DFT results

Zn2Cd4S3Se3 (space group P3m1) | RPBE (remark: doubtful: it includes the strain energy of another functional's geometry) | formation energy: -0.63 eV/atom
Bi3SbS6 (space group R-3m) | PBE+D3(BJ) | elastic constant C13: 21.10 GPa | elastic constant C33: 39.14 GPa | elastic constant C44: 23.02 GPa
ordered AlP0.5As0.5 (space group P3m1) | LDA | lattice constant a: 3.911 Å | lattice constant c: 19.15 Å | density: 3.139 g/cm³ | mean distance to the nearest neighbour: 2.381 Å | shortest distance from P to its first shell of neighbours: 2.354 Å | longest distance from P to its first shell of neighbours: 2.379 Å
CsCl-type TlY (space group Pm-3m) | r2SCAN | volume: 26.9 Å³/atom [experiment: volume 26.39 Å³/atom (diffraction)]
ordered Si0.125Ge0.875 (space group Cm) | r2SCAN | volume: 22.4 Å³/atom
3C-silicon carbide (space group F-43m), +1.5% biaxial strain in the (110) plane | PBEsol | density: 3.134 g/cm³ | mean distance to the nearest neighbour: 1.896 Å | shortest distance from C to its first shell of neighbours: 1.896 Å | longest distance from C to its first shell of neighbours: 1.911 Å | strain normal to the (110) plane: -0.422 % [experiment: unstrained SiC (β, face-centered cubic, F-43m): density 3.22 g/cm³ (X-ray density)]
B4P2AsSb (space group Pmm2), -1% uniaxial strain along [001] | r2SCAN | volume: 13.5 Å³/atom
copper vanadium iron oxide (Cu3V2FeO6) (space group C2/m) | PBE+U | calculated gap between filled and empty bands at the mesh's k-points, which can be wider than the band gap (0 if under 0.1 eV): 1.19 eV
cadmium tin zinc oxide (Cd2SnZnO4) (space group Pm), -2.4% biaxial strain in the (001) plane | revPBE+D3(BJ) | calculated band gap: 0.29 eV
Ta4NbVN6 (space group P-6) | r2SCAN | volume: 11.1 Å³/atom
MnFe2Ni9 (space group P4/mmm) | PBEsol | density of states within about 0.4 eV of the Fermi level: 0.848 states/eV per atom | spin polarisation near the Fermi level: -36.06 % | largest spin moment on one atom: 3.184 μB
Ti-Ta-Co compound Ti3TaCo8 (space group R3m) | MS2 | density of states within about 0.4 eV of the Fermi level: 0.862 states/eV per atom | spin polarisation near the Fermi level: -14.13 %
CuPdSn (space group I4/mmm) | PBE | calculated band gap: 0.00 eV
palladium diselenide (PdSe2) (space group Pa-3), at 3 GPa | r2SCAN | density of states within about 0.4 eV of the Fermi level: 0.541 states/eV per atom
ZrTiN2 (space group P4/mmm), +1.2% biaxial strain in the (001) plane | PBE | density of states within about 0.2 eV of the Fermi level: 0.441 states/eV per atom | mean Fermi velocity: 6.973 10⁵ m/s | energy relative to the unstrained cell: 4.983 meV/atom | mean in-plane stress, positive in tension: 6.244 GPa
Co2RuNi (space group P-6m2) | MACE-MPA-0 (machine-learned potential) (remark: not the ground state) | volume: 11.8 Å³/atom
Si2GeSn (space group Pm), +1.5% biaxial strain in the (010) plane | PET-MAD-S 1.6 (machine-learned potential) | lowest optical phonon at the zone centre (negative if imaginary): 48.96 cm⁻¹
La-Pd-Ni-Ga compound La2PdNiGa4 (space group Amm2) | PBEsol | formation energy: -0.71 eV/atom
molybdenum chromium oxide (MoCr3O8) (space group Pm) | PET-OMat-S (machine-learned potential) | volume: 11.6 Å³/atom
bismuth titanium oxide (BiTiO3) (space group Pm-3m), at 2 GPa | PBEsol | volume: 12.0 Å³/atom
TaVCSi (space group R3m), +1% uniaxial strain along [0001] | PBE | mean transverse strain: -0.357 %
Ag2As2S3Te3 (space group Cm) | PBEsol | formation energy: 0.05 eV/atom
Zn2TeS (space group Cm) | PET-OMat-S (machine-learned potential) | volume: 24.5 Å³/atom
barium tin titanium oxide (Ba2SnTiO6) (space group P4/mmm), +4.5% biaxial strain in the (001) plane, other dimensions held | GLLB-SC | calculated band gap: 3.12 eV